DFT results

cubic perovskite SrNbO3 [Pm-3m] by vdW-DF-cx → density of states N(E) averaged over approximately E_F ± 0.4 eV 0.240 states/eV per atom
Pt2Al3 [P-3m1] by LDA (remark: doubtful: it includes the strain energy of another functional's geometry) → formation enthalpy -1.03 eV per atom [experimental value: formation enthalpy -475 kJ/mol (quoted from the de Boer and Pretorius compilations)]
AgAuF4 [Pmmm], 1 + 1 superlattice by LDA → density of states N(E) averaged over approximately E_F ± 0.4 eV 0.498 states/eV per atom
Pb5SnS6 (lead tin sulfide) [P4/mmm, #123] by HSE06 → volume 26.3 A^3/atom
In2SeS, two-dimensional (2D) nanosheet, two layers, turned 180°, S over Se by LDA (remark: doubtful) → EA 4.57 eV
TaNbPd intermetallic [P4/mbm, #127], 1 + 1 superlattice by TM (remark: doubtful: it includes the strain energy of another functional's geometry) → formation enthalpy -0.07 eV per atom
CoSi (cobalt silicide) [Pnma, #62] by MACE-MPA-0 (machine-learned potential) → volume 11.6 A^3/atom
TaNb2WGa2 [P4mm], 1 + 1 superlattice by HSE06 → density of states N(E) averaged over approximately E_F ± 0.4 eV 0.449 states/eV per atom
Pt2Mo-type Ni2V [Immm, #71] by HSE06 → volume 11.0 A^3/atom [experimental value: volume 11.57 Å³/atom (diffraction)]
AuPO2 [Pm] by PBEsol0 → theoretical electronic band gap 1.57 eV
RhPb2 intermetallic [Cmce, #64] by SCAN → theoretical electronic band gap 0.00 eV [experimental value: RhPb2 (C16, I4/mcm): band gap 0 eV (a metal, no gap)]
Mg2Cd4S4TeSe [Cm] by r2SCAN+rVV10 → theoretical electronic band gap 1.76 eV
CdI2-type SnSe2 by optPBE-vdW → volume 27.8 A^3/atom [experimental value: volume 25.73 Å³/atom (diffraction)]
Ti4WRu3 intermetallic [P4/mmm, #123] by HISS+SOC → density of states N(E) averaged over approximately E_F ± 0.4 eV 0.357 states/eV per atom
Mg4ZnSiAl4 [Pmmm, #47], 1 + 1 superlattice by HSE06 → formation enthalpy 0.05 eV per atom
GdYRu2Pd2 [Imm2], 1 + 1 superlattice by PBEsol → density of states N(E) averaged over approximately E_F ± 0.4 eV 0.745 states/eV per atom, spin polarization near E_F -2.10 %, maximum site-projected spin moment 6.813 μB